Computed values

xenotime-type HoAsO₄ by DFT (r2SCAN) (remark: doubtful: it includes the strain energy of another functional's geometry) -> ΔE_f -2.54 eV per atom
Sr2YCu3O6 (space group P4/mmm), (101) surface, 7.1 Å film by DFT-PBEsol -> mean density of states in a window of roughly ±0.2 eV centred on E_F 0.394 states/eV per atom
Pd7Ge (space group Fm-3m), Ga substituting for Ge, 1 in 4 by PET-OMat-S (machine-learned potential) -> substitution energy E_sub -0.31 eV
Cd₅Se₂Te₃ (100) (space group Imm2, #44), d_slab = 4.5 Å by DFT-PBEsol -> EA 3.56 eV
Mn6Co5Ni (space group Immm), (001) surface, 6.0 Å film by BEEF-vdW -> workfunction 4.83 eV
Al₃AgNiPt (space group P3m1, #156), neutral platinum vacancy defect, supercell size: 24 atoms by vdW-DF3-opt1 -> mean density of states in a window of roughly ±0.4 eV centred on E_F 0.370 states/eV per atom
Rh, magnesium on a lattice site, 1 out of 27 by PET-MAD-S 1.6 (machine-learned potential) -> substitution energy E_sub -1.06 eV
ZrTiCrN₃ (space group I4mm, #107) by PET-OMat-S (machine-learned potential) -> stiffness matrix element C44 91.54 GPa, ν_VRH 0.267, polycrystalline longitudinal sound velocity 7.935 km s⁻¹, isotropic aggregate V_S 4.472 km s⁻¹, Debye temperature Θ_D from the average sound velocity 678.3 K
CdSbI (space group P2₁/m, #11) by r²SCAN+D3(BJ) -> volume 38.6 Å3/atom
CaI2 (space group R-3m), Te substituting for I, 1 in 24 by BEEF-vdW (remark: doubtful: differences from other cells or methods may come from unequal k-meshes, smearings or other settings) -> max. atomic spin moment m_s 0.394 Bohr magnetons
Ru₂CaC₂ (100) (space group I4/mmm, #139), d_slab = 3.8 Å by DFT (r2SCAN) -> mean density of states in a window of roughly ±0.2 eV centred on E_F 0.481 states/eV per atom
ZrICl (space group C2/m, #12), bromine-for-chlorine substitution, 12.5% Br doping by r²SCAN+D3(BJ) -> a-axis lattice constant 14.93 Å, cell length b 3.580 Å, c lattice constant 6.416 Å, average bond length at the dopant site (3 nearest neighbors) 2.812 Å, lattice volume change on a per-atom basis 1.076 %
Cd₅Se₃Te₂ (space group Cm, #8), arsenic-for-tellurium substitution (site 1 of 2), 1 out of 6 by DFT-PBEsol -> substitution energy E_sub 1.30 eV
β-NaFeO2-type MgSiN₂, beryllium-for-silicon substitution, 1 out of 8 by DFT-PBEsol -> calculated widest band gap in the vicinity of the Fermi level 3.718 eV, calculated highest occupied to lowest unoccupied eigenvalue gap 0.000 eV [experimental value: undoped MgSiN2 (Pna21): band gap 5.6 eV (X-ray emission and absorption)]
HgAg₂GeSe₂Te₂ (110) (space group Fmm2, #42), d_slab = 6.1 Å by hybrid DFT (HSE06) (remark: doubtful: the cells may differ in a second way, such as a distortion that only some of them made, so their differences needn't come from the stated change) -> EA 4.16 eV
Al₃GaIn₂ScN₇ (space group Cm, #8) by DFT (r2SCAN) -> volume 12.5 Å3/atom
CuSrBaO₃ (space group C2/c, #15) by DFT (LDA) -> mean density of states in a window of roughly ±0.4 eV centred on E_F 0.136 states/eV per atom
WO₃ (space group Pm-3m, #221) by DFT-PBEsol -> volume 13.8 Å3/atom [experimental value: WO3 (P21/c): volume 13.22 Å³/atom (diffraction)]
AlGa₂Ca₅ (space group Fmmm, #69), indium-for-gallium substitution, 1 out of 8 by SCAN+rVV10 -> mean density of states in a window of roughly ±0.4 eV centred on E_F 0.775 states/eV per atom
V₅Sb₄ (110) (space group I4/m, #87), d_slab = 6.9 Å by PBEsol+DMFT -> largest paramagnetic-state d-shell local moment at long times 0.397 Bohr magnetons, max. d-shell μ_inst 2.006 Bohr magnetons, mass enhancement factor 1.413
Mg2AgInSe4 (space group Cm) by BLYP -> calculated direct band gap 0.254 eV
Cu₄Pt₂Co (space group Immm, #71) by DFT-PBEsol -> a-axis lattice constant 2.671 Å, cell length b 3.589 Å, c lattice constant 18.16 Å, D_calc 13.42 g cm⁻³, average nearest-neighbor distance ⟨d_NN⟩ 2.525 Å, average distance from Pt to its 12 nearest neighbors 2.616 Å
B2 FeSi, silver-for-iron substitution, 3.7% Ag doping by HISS (remark: doubtful) -> mean density of states in a window of roughly ±0.4 eV centred on E_F 0.096 states/eV per atom
CrRb₃H₆ (space group Fm-3m, #225) by DFT-PBEsol (remark: without LO-TO splitting) -> maximum zone-center phonon frequency (no LO-TO splitting) 1600 cm⁻¹
RhV₇ (100) (space group I4/mmm, #139), d_slab = 10.4 Å by DFT-PBEsol -> workfunction 4.74 eV
Cd₂ZnMg₃Se₃Te₃ (space group Cm, #8) by hybrid DFT (HSE06) -> m_h* (harmonic average over directions) 0.305 m_0, ΔH_mix relative to MgCdSeTe (R3m) and MgZnSeTe (R3m) -0.963 meV atom⁻¹
HfCu₂BaSe₄ (001) (space group I222, #23), d_slab = 12.7 Å by HISS -> calculated direct band gap 3.076 eV
RhFeBaP₂ (space group I-4m2, #119), neutral rhodium on the iron site, supercell size: 25 atoms by DFT-PBEsol -> mean density of states in a window of roughly ±0.4 eV centred on E_F 0.506 states/eV per atom
AlZnNi₄Hf₂ (10-10) (space group P-3m1, #164), d_slab = 10.5 Å by SG4 -> mean density of states in a window of roughly ±0.2 eV centred on E_F 0.585 states/eV per atom
TiZrO₄ (001) (space group C2/m, #12), d_slab = 14.4 Å by DFT (r2SCAN) -> average nearest-neighbor distance ⟨d_NN⟩ 1.928 Å, extent of the slab's atomic coordinates along the surface normal 14.56 Å, closest atom–atom distance 1.813 Å
Mo₂WTa₃ (110) (space group P4/mmm, #123), d_slab = 4.5 Å by DFT-PBEsol -> workfunction 4.65 eV
Ni₆Ir₂Mn (space group P-1, #2) by vdW-DF-C09 (remark: not the ground state) -> mean density of states in a window of roughly ±0.2 eV centred on E_F 1.667 states/eV per atom, spin polarisation of the electronic states near the Fermi level 3.67 %, max. atomic spin moment m_s 2.828 Bohr magnetons